Calculated properties

1. hcp Ag in P63/mmc, +3% biaxial strain in the (0001) plane: GFN1-xTB (tight binding) volume 19.4 Å³/atom [experiment: unstrained Ag (P63/mmc): volume 17.81 Å³/atom (diffraction)]
2. GaAl in No. 166: PET-OMAD-S (machine-learned potential) formation energy 0.02 eV/atom
3. Sn3N4 in I-43d: revPBE+D3(BJ) lowest optical phonon at the zone centre (negative if imaginary) 54.06 cm⁻¹
4. WMoSeSTe2 in No. 156: rev-vdW-DF2 lattice constant a 3.383 Å, lattice constant c 13.32 Å, density 8.129 g/cm³, mean distance to the nearest neighbour 2.573 Å, shortest distance from Mo to its first shell of neighbours 2.442 Å, longest distance from Mo to its first shell of neighbours 2.727 Å
5. full-Heusler NbFe2Al in Fm-3m, +1.5% biaxial strain in the (001) plane: DFT-PBE (remark: without LO-TO splitting) highest zone-center phonon 335 cm-1
6. tetragonal perovskite monostrontium ruthenate in No. 140, +3% [001] uniaxial strain: DFT (LDA) density of states within about 0.2 eV of the Fermi level 0.693 states/eV per atom, spin polarisation near the Fermi level -9.52 %, largest spin moment on one atom 0.759 μB [experiment: unstrained SrRuO3 (perovskite, Pnma): ordered moment 1.4 μB (for Ru, neutron diffraction)]
7. Al3P2As in No. 156, (0001) plane strained biaxially by -0.8%: DFT-r2SCAN volume 21.1 Å³/atom
8. Ba2LaTaO6 in No. 148, (0001) plane strained biaxially by +3%: DFT-PBE electron effective mass 0.76 m_e